Simulation summary

DFT (PBEsol) gives a (100)-oriented ordered Si₀.₅Ge₀.₅ surface in Ama2 (slab thickness 3.9 Å, H-passivated) an E_vac − E_VBM of 4.98 eV.
DFT (PBE) predicts that a (110)-oriented ordered InP₀.₅As₀.₅ surface in I-42d (8.6 Å thick film) has an E_vac − E_VBM of 5.07 eV.
WC predicts that the (001) surface of La4Y2O9 in C2/m (8.8 Å film) has an E_vac − E_VBM of 4.80 eV.
DFT (PBE) predicts that a sheet of Bi2Te3 has an E_vac − E_VBM of 5.43 eV.
DFT (PBE) predicts that a (11-20)-oriented ordered GaP₀.₅Sb₀.₅ surface in P3m1 (8.3 Å thick film) has an E_vac − E_VBM of 4.94 eV.
DFT (PBE) predicts that a (11-20)-oriented Zn₂PI surface in R3m (6.0 Å thick film) has an E_vac − E_VBM of 5.59 eV.
HSE06@PBE predicts that a sheet of SiGe5P6 (remark: doubtful: the result may have an error that comes from the set-up or the analysis) has an E_vac − E_VBM of 6.11 eV.
PBE+D3(BJ) gives a sheet of 3R-MoS2 in R3m (1 layer) an E_vac − E_VBM of 5.89 eV. When MoS2 (2H monolayer, P63/mmc) is measured, the ionisation energy is 6.02 eV (monolayer, UPS).
HSE06@PBE gives the (110) surface of zinc-blende AlP in F-43m (17.5 Å film) an E_vac − E_VBM of 6.18 eV.
DFT (PBEsol) predicts that a (11-20)-oriented ordered Cd₀.₇₅Zn₀.₂₅Se surface in P3m1 (8.4 Å thick film) has an E_vac − E_VBM of 5.84 eV.
hybrid DFT (HSE06) predicts that a free-standing 2D crystal of ordered WS₁.₅Se₀.₅ in Pmn2₁ (2 layers thick) (remark: doubtful) has an E_vac − E_VBM of 5.95 eV.
DFT-LDA gives a (11-20)-oriented ordered Sn₀.₅Ge₀.₂₅Si₀.₂₅ surface in R3m (slab thickness 4.3 Å, H-passivated) an E_vac − E_VBM of 4.91 eV.
HSEsol gives a free-standing 2D crystal of SnSb₂Te₄ in R-3m (2 layers thick) an E_vac − E_VBM of 4.96 eV.
hybrid DFT (HSE06) gives a (11-20)-oriented Sn₃SSeTe surface in P3m1 (6.4 Å thick film) an E_vac − E_VBM of 4.66 eV.
rSCAN predicts that a (001)-oriented SrCsBr₃ surface in Pnma (8.1 Å thick film) has an E_vac − E_VBM of 6.71 eV.
DFT (PBE) predicts that a (100)-oriented In₂S₂Se surface in C2 (19.8 Å thick film) has an E_vac − E_VBM of 5.93 eV.